DFT results

NiAu2PtSi4 (No. 6) by LDA (VWN) → density of states within about 0.2 eV of the Fermi level 0.291 states/eV per atom
Al2Ru3Ti (No. 164) by DFT (PBEsol) → density of states within about 0.2 eV of the Fermi level 0.618 states/eV per atom
MoW (No. 67), at 3 GPa by DFT (PBEsol) → density of states within about 0.2 eV of the Fermi level 0.548 states/eV per atom, mean Fermi velocity 7.439 10⁵ m/s
RuTiCN (P63mc), on the lattice of RuCrCN by AM05 → density of states within about 0.2 eV of the Fermi level 0.451 states/eV per atom
Ga2SSeTe, two-dimensional structure by DFT (PBEsol) → density of states within about 0.2 eV of the Fermi level 0.247 states/eV per atom
ScTaC2 (R-3m), +0.8% biaxial strain in the (0001) plane by DFT (PBE) → density of states within about 0.2 eV of the Fermi level 0.148 states/eV per atom, energy relative to the unstrained cell 2.113 meV/atom, mean in-plane stress, positive in tension 4.082 GPa
Li (Fm-3m), +2% biaxial strain in the (111) plane by MS2 → density of states within about 0.2 eV of the Fermi level 0.476 states/eV per atom, mean Fermi velocity 8.271 10⁵ m/s, energy relative to the unstrained cell 1.745 meV/atom, mean in-plane stress, positive in tension 0.620 GPa
Pt2AgSbO4 (No. 71) by rSCAN → density of states within about 0.2 eV of the Fermi level 0.758 states/eV per atom
FeLaO3 (No. 221), at 20 GPa by DFT (r2SCAN) → density of states within about 0.2 eV of the Fermi level 0.369 states/eV per atom, spin polarisation near the Fermi level -51.96 %, largest spin moment on one atom 2.830 μB [measured: FeLaO3 (orthorhombic perovskite, Pnma) at ambient pressure: ordered moment 4.6 μB (for Fe)]
Tl2MnCoBr6 (P-3m1) by DFT (PBE) → density of states within about 0.2 eV of the Fermi level 0.709 states/eV per atom, largest spin moment on one atom 4.230 μB
RuZrSi (No. 189), -2% (0001) biaxial strain by DFT (PBE) → density of states within about 0.2 eV of the Fermi level 0.454 states/eV per atom, energy relative to the unstrained cell 12.40 meV/atom, mean in-plane stress, positive in tension -6.207 GPa
Sn5Ge3 (No. 8), Cm atomic arrangement with 75% mixed pairs by r2SCAN+D3(BJ) → density of states within about 0.2 eV of the Fermi level 0.036 states/eV per atom